Calculated properties

Task: estimate the DFT code (r2SCAN) result for Cu2O, doped with 10^20.5 cm⁻³ Li, grown at 1100 °C with anion share 0.55.
Answer: log10 of the compensating charge per cm³ 17.31

Q: What does r²SCAN give for AlN: AlN with 1 C, 1 Sc and 3 H added, and 1 Al removed, structure ecbf4f?
A: The energy from the start is -3.97 eV.

Task: estimate the r²SCAN result for Ag2CrO2 in P-3m1.
Answer: net moment 0.55 μB per atom

Q: What does PBEsol give for an equimolar monolayer of CH3, chlorine and hydrogen on the silicon (111) surface under a strain of +3%?
A: The grafting energy is -0.141 eV per site.

Q: What does r2SCAN+rVV10 give for HgInGaS4 in I-4?
A: The net moment is 0.00 μB per atom.

Task: estimate the PBE result for Cs3Cu4Se4 in P2/m.
Answer: calculated band gap 0.00 eV

Task: estimate the r²SCAN result for Y3PdAg2In3 in P-6m2.
Answer: volume 23.1 Å³ per atom

Q: What does HSE06 give for potassium hexafluorobismuthate(V) (KBiF6) in R-3m?
A: The calculated least direct gap is 4.98 eV.

Q: What does r²SCAN give for the (001) surface of ScVSi in P4/nmm?
A: The surface energy is 1.12 J/m².

Q: What does RPBE give for Rh(111) with a surface layer of Pd3Pt (T = 50 °C, strain = −1.7%)?
A: The d-band centre is -2.28 eV and the lowest exchange energy with the second layer is 0.46 eV.

Q: What does r²SCAN give for SiC: 4H-SiC with 3 H added and 1 Si removed, in charge state +1, structure 462057?
A: The energy from the start is -2.67 eV.

Q: What does r²SCAN give for SrHgO2 in R-3m?
A: The calculated band gap is 2.85 eV.

Task: estimate the B3LYP-D3(BJ) energies with OrbMol vibrations in transition-state theory and a hole-coating simulation result for GeMe3(NMe2), 130 °C.
Answer: log10 of the slower surface's coated share -10.8

Q: What does r²SCAN give for Ta5B12 in R-3m (no spin)?
A: The volume is 9.4 Å³ per atom.

Q: What does PBE give for ScNbN2 in R-3m?
A: The calculated band gap is 0.00 eV.

Task: estimate the rev-vdW-DF2 result for PbCuOBr in P2_1/m.
Answer: density 6.92 g/cm³ and energy above competing phases 129 meV/atom

Q: What does r2SCAN+rVV10 give for HgZn2F6 in P-31m?
A: The density-of-states mass of the electrons is 0.44 mₑ, the electron mass in the lightest direction is 0.45 mₑ, the electron mass in the heaviest direction is 0.46 mₑ, the density-of-states mass of the holes is 11.00 mₑ, the hole mass in the lightest direction is 2.48 mₑ and the hole mass in the heaviest direction is 2.62 mₑ.

Task: estimate the r2SCAN+rVV10 result for an In-for-Sn substitution (In_{Sn}) in ThSnSe3 in Pnma.
Answer: room-temperature width of the emission band 0.36 eV and defect's Huang-Rhys factor 29.1

Task: estimate the VASP (PBEsol, Makov-Payne) result for the complex of 3-fold coordinated F with an adjacent Sn atom in the polar HfO2 polymorph at a chemical potential offset Δμ(O) = −2 eV.
Answer: depth of the first electron 1.33 eV, relaxation energy of the first electron 1.13 eV, optical depth of the first electron 2.46 eV and binding energy -0.137 eV

Q: What does PBE give for LuMgIn in P-62m?
A: The density is 7.07 g/cm³, the energy above competing phases is -65 meV/atom, the cohesive energy is 2.98 eV/atom and the states at Fermi level is 0.16 per eV per atom.

Task: estimate the r²SCAN result for tetragonal Ruddlesden-Popper Sr3Hf2O7.
Answer: net moment 0.00 μB per atom

Task: estimate the r2SCAN+rVV10 result for the (001) surface of Ra3ScPo2S3 in P4/nmm.
Answer: surface energy 0.37 J/m²

Q: What does HSE06 give for monoclinic zinc tungsten oxide?
A: The calculated band gap is 4.41 eV.

Task: estimate the r²SCAN result for NbBrCl in F-43m.
Answer: net moment 0.00 μB per atom

Task: estimate the BEEF-vdW result for LaAgO2 in R-3m.
Answer: density 5.75 g/cm³

Task: estimate the HSE06 result for LiZnPS4 in I-4.
Answer: calculated band gap 3.80 eV
Experiment gives it an optical gap of 3.38 eV (at an unstated temperature).

Task: estimate the r²SCAN result for a neutral Ti-site vacancy (V_{Ti}) in TiPt3 in Pmmn (Ti-rich).
Answer: defect formation energy 4.72 eV

Task: estimate the r²SCAN result for WFeP2 in P6_3/mmc.
Answer: volume 13.4 Å³ per atom

Task: estimate the r2SCAN+rVV10, with faces that a learned potential relaxed and DFT didn't result for NdInTe4 in P4/nbm (face: (0 0 1)).
Answer: formation energy of a 5 nm particle, from slabs that a learned potential relaxed and DFT didn't -0.667 eV per atom

Task: estimate the r2SCAN+rVV10 result for NaNbSeS in P6_3mc.
Answer: energy of formation -1.31 eV per atom

Q: What does r²SCAN give for a (112)-oriented surface of LaRh2B2C in I4/mmm?
A: The work function is 3.89 eV.

Task: estimate the PBE result for CsCl-type osmium monosilicide.
Answer: density 14.00 g/cm³, energy above competing phases 34 meV/atom, cohesive energy 6.81 eV/atom and states at Fermi level 0.15 per eV per atom
Experiment gives it a density of 13.98 g/cm³ (CsCl type).